Simulation summary

We ran DFT-PBE on LiMgGe [P-62m] and found that its average volume per atom is 18.5 Å³ per atom.
We ran r²SCAN+U on CrNb2O6 [P42/mnm] and found that its average volume per atom is 11.2 Å³ per atom.
When PCl$_9$ [P$\bar{4}$2$_1$m] is calculated with r²SCAN+D4, the average volume per atom is 28.9 Å³ per atom.
When ZrOsB [Pnma] (non-spin-polarized) is calculated with DFT-r2SCAN, the average volume per atom is 13.7 Å³ per atom.
As measured, BaAl2Te4 (P4/nbm) has a volume of 34.77 Å³/atom (diffraction). When BaAl2Te4 [I422] is calculated with DFT-r2SCAN, the average volume per atom is 36.1 Å³ per atom.
When Rb2NaTlF6 [Fm-3m] is calculated with DFT-r2SCAN, the average volume per atom is 17.0 Å³ per atom.
When TlCdI$_2$Cl [Cmcm] (non-spin-polarized) is calculated with DFT-r2SCAN, the average volume per atom is 34.1 Å³ per atom.
In experiments on TlFeO3 (Pnma), the volume is 11.28 Å³/atom (diffraction). We ran r²SCAN+U on TlFeO3 [Pnma] and found that its average volume per atom is 11.4 Å³ per atom.